Simulation summary

Ga3B3N5As (space group P3m1) (-2.4% biaxial strain in the (0001) plane) was studied in PBE+D3(BJ), where its volume equals 9.5 Å³/atom.
AuI (space group P42/ncm) was studied in PBE+D3, where its volume equals 32.3 Å³/atom. Measurements on AuI (P42/ncm) find a volume of 32.48 Å³/atom (diffraction).
orthorhombic Ag₂PdO₂ (space group Immm, No. 71) (at 2 GPa) was studied in DFT (PBE), where its volume equals 13.9 Å³/atom. As measured, Ag2PdO2 (Immm) at ambient pressure has a volume of 13.56 Å³/atom (diffraction).
trigonal Mg₂Hg₂S₃Se (space group P3m1, No. 156) was studied in DFT (PBEsol), where its volume equals 24.9 Å³/atom.
Within DFT (PBEsol), monoclinic Li₂IrO₃ (space group C2/m, No. 12) is found to have a volume of 12.7 Å³/atom.
Ni2PtCuAl2 (space group P-4m2) (at 10 GPa) was studied in DFT (LDA), where its volume equals 13.8 Å³/atom.
Within DFT (r2SCAN), cubic Li₂RuAl (space group F-43m, No. 216) is found to have a volume of 13.3 Å³/atom.
Within PET-OMAD-S (machine-learned potential), cubic InAs (space group F-43m, No. 216) (+1% uniaxial strain along [001]) is found to have a volume of 28.4 Å³/atom. Experimentally, unstrained InAs (F-43m) has a volume of 27.79 Å³/atom (diffraction).
Within DFT (LDA), NiAs-type TiAs (space group P63/mmc) (+0.8% biaxial strain in the (0001) plane) is found to have a volume of 16.9 Å³/atom.
rhombohedral In₃Al₄P₃As₄ (space group R3m, No. 160) (-1.6% uniaxial strain along [0001]) was studied in DFT (r2SCAN), where its volume equals 23.8 Å³/atom.
Ba2SrTi3O9 (space group Pmm2) (+1% uniaxial strain along [100]) was studied in SevenNet-l3i5+D3(BJ) (machine-learned potential), where its volume equals 12.8 Å³/atom.
trigonal Ti₃Ta₃Ru₄Cu₂ (space group P-3m1, No. 164) (+2.4% biaxial strain in the (0001) plane) was studied in DFT (r2SCAN), where its volume equals 15.3 Å³/atom.
orthorhombic Ga₃PBi₂ (space group Imm2, No. 44) was studied in r²SCAN+D3(BJ)-ATM, where its volume equals 27.2 Å³/atom.
Within DFT (PBEsol), Ge5SiN8 (space group F-43m) (+1.5% uniaxial strain along [111]) is found to have a volume of 9.8 Å³/atom.
Pb4Sn2Bi2O13 (space group Imm2) was studied in DFT (PBEsol), where its volume equals 15.1 Å³/atom.
rhombohedral Ge₂STe (space group R3m, No. 160) (+0.5% biaxial strain in the (10-10) plane) was studied in DFT (PBEsol), where its volume equals 22.6 Å³/atom.